Measurements on Ag2PdO2 (Immm) find a volume of 13.56 Å³/atom (diffraction). According to r²SCAN+rVV10, Ag2PdO2 in Immm, No. 71 has an atomic volume of 13 Å³ per atom.